Computed values

[PBEsol] BaSrO4 in Cmmm, +1% (100) biaxial strain: wavenumber of the lowest-lying optical phonon at the Brillouin zone centre (negative if imaginary) = -119.7 cm-1, ε_∞ (isotropic average) = 3.508, long-wavelength index of refraction (isotropic average) = 1.873
[r2SCAN+SOC] TaV3WRu in Imm2: ΔH_f = -0.21 eV per atom
[HSE06+D3] BSe in R-3m: volume per atom = 16.4 Å³/atom
[HISS] RbBa2O6At in R-3: calculated E_g = 4.16 eV
[PBEsol] Ti2MoAu in Fm-3m: intrinsic resistivity at 300 K = 23.2 μΩ cm
[HSE06+BSE] double perovskite Sr2AlTaO6 in Fm-3m: E_b^exc of the direct-exciton ground state = 0.748 eV, index of refraction n at a wavelength of 589 nm accounting for electron-hole attraction = 2.136
[optB88-vdW] Li2InGaS4 in I-4: wavenumber of the lowest-lying optical phonon at the Brillouin zone centre (negative if imaginary) = 100.9 cm-1
[r2SCAN] c-BAs: lattice thermal conductivity (κ_xx + κ_yy + κ_zz)/3 at room temperature = 1416 W/(m K), κ_l,avg (300 K, no isotope scattering) = 1669 W/(m K); vs experiment: thermal conductivity = 1260 W/(m K) (zincblende, single crystal, 298 K, isotopically pure 10B, highest of many spots, time-domain thermoreflectance)
[HSE06+D3(BJ)] Ge3SeS5 in R3: calculated E_g = 1.23 eV
[PBEsol] Sc2SbSe in P4/mmm: directionally averaged resistivity–mean free path product = 16.55 10⁻¹⁶ Ω m², ab-plane ρ × λ = 16.86 10⁻¹⁶ Ω m², ρ_0λ along c = 15.97 10⁻¹⁶ Ω m², Poisson's ratio (Hill) = 0.258, longitudinal sound velocity v_l (polycrystalline) = 5.068 km/s, speed of sound (shear waves, polycrystal) = 2.893 km/s
[PET-MAD-S 1.6 (machine-learned potential)] Y3AgZn2 in P4/mmm: volume per atom = 23.1 Å³/atom
[PBEsol] CSi5 in P3m1 (remark: without LO-TO splitting): highest-frequency Γ mode without LO–TO splitting = 720 cm-1
[HSE03] VZrS3Te in P3m1: total magnetic moment per atom = 0.24 μB per atom
[HISS+SOC] SrMgZnAl in F-43m, at 1.5 GPa: volume per atom = 22.8 Å³/atom
[PBEsol] hexagonal Ni3Sn, uniaxial strain ∥ [1-100]: -2.4%: electronic density of states near the Fermi level (within about 0.2 eV) = 0.592 states/eV per atom, E_strain = 5.366 meV atom⁻¹, uniaxial tensile stress (negative in compression) = -5.769 GPa
[PET-OMAD-S (machine-learned potential)] Be3CdZn3Se7 in R3m: wavenumber of the lowest-lying optical phonon at the Brillouin zone centre (negative if imaginary) = 22.07 cm-1, lattice thermal conductivity (κ_xx + κ_yy + κ_zz)/3 at room temperature = 8.088 W/(m K), 300 K lattice thermal conductivity (LTC) transverse to the c axis = 9.566 W/(m K), c-axis lattice thermal conductivity at room temperature = 5.131 W/(m K), κ_l,avg (300 K, no isotope scattering) = 8.615 W/(m K)
[HSE06] Sn2AlTaO6 in R-3: calculated E_g = 2.76 eV
[r2SCAN] Hf2S in P63/mmc: volume per atom = 19.4 Å³/atom
[r2SCAN+D3(BJ)] WSeTe in Pm: volume per atom = 23.5 Å³/atom
[PBEsol] Ba3CaS4 in Cmmm: θ_D^el = 279.4 K
[vdW-DF-cx] YScAlN3 in P3m1 (remark: doubtful: the gap is so narrow that the bands may be inverted): electron effective mass = 0.27 m_e
[r2SCAN] Ba2SSe in R3m: wavenumber of the lowest-lying optical phonon at the Brillouin zone centre (negative if imaginary) = 66.74 cm-1, lattice thermal conductivity (κ_xx + κ_yy + κ_zz)/3 at room temperature = 3.266 W/(m K), 300 K lattice thermal conductivity (LTC) transverse to the c axis = 3.347 W/(m K), c-axis lattice thermal conductivity at room temperature = 3.104 W/(m K), κ_l,avg (300 K, no isotope scattering) = 3.293 W/(m K)
[MACE-MPA-0 (machine-learned potential)] ZnInAsSe in R3m: wavenumber of the lowest-lying optical phonon at the Brillouin zone centre (negative if imaginary) = 43.58 cm-1
[r2SCAN] Rb2Ag2TiSe4 in C222: ε(0) = 9.5
[r2SCAN-L] TaB2 in R-3m: volume per atom = 10.5 Å³/atom; vs experiment: TaB2 (P6/mmm): volume = 8.93 Å³/atom (diffraction)
[r2SCAN] CsLiHgSe2 in I-4m2: volume per atom = 28.9 Å³/atom
[PBEsol] W3Al2Si4 in C2: θ_D^el = 544.0 K
[PBEsol] CsNaIn2Si2 in P4mm: electronic density of states near the Fermi level (within about 0.2 eV) = 0.168 states/eV per atom, Hill shear modulus = 8.78 GPa, Hill-averaged Young's modulus = 23.05 GPa, single-crystal elastic constant C11 = 48.16 GPa, single-crystal elastic constant C12 = 26.95 GPa, single-crystal elastic constant C13 = 10.49 GPa
[PBEsol] Sc2BiSb5S12 in P1 (remark: doubtful): electron effective mass = 0.63 m_e
[r2SCAN] WGa2 in Cmcm, fixed WAl2 cell (remark: without LO-TO splitting): highest-frequency Γ mode without LO–TO splitting = 269 cm-1
[PET-OMat-S (machine-learned potential)] MgBeHg2Te4 in I-42m (remark: without LO-TO splitting): highest-frequency Γ mode without LO–TO splitting = 402 cm-1
[optB88-vdW] Cs2LiRhF6 in P-3m1: Hill shear modulus = 14.39 GPa, Hill-averaged Young's modulus = 37.86 GPa, single-crystal elastic constant C11 = 57.45 GPa, single-crystal elastic constant C12 = 26.32 GPa, single-crystal elastic constant C13 = 15.76 GPa